Calculated properties

[hybrid DFT (HSE06)] alpha-tin monosulfide, +1% uniaxial strain along [001]: calculated energy band gap = 1.24 eV; vs measured: unstrained SnS (alpha-SnS, orthorhombic Pnma): band gap = 1.05 eV
[optB86b-vdW] NbWMoS6 (Cm), -1% biaxial strain in the (100) plane: calculated energy band gap = 0.00 eV
[rev-vdW-DF2] NbSiC2 (P63mc): calculated energy band gap = 0.00 eV
[DFT (r2SCAN)] Mg4PI5 (P-62m): calculated energy band gap = 1.83 eV
[DFT (LDA)] Al2TaNbN4O2 (P1), +2% biaxial strain in the (001) plane: calculated energy band gap = 2.67 eV
[GW (G0W0@PBE)] Ti2N2O (Cmc21): calculated energy band gap = 3.42 eV
[DFT-PBEsol] V2Co3Cu3 (C2/m), -3% uniaxial strain along [001]: calculated energy band gap = 0.00 eV
[GW (G0W0@PBE)] zinc silicon nitride (R3m): calculated energy band gap = 1.81 eV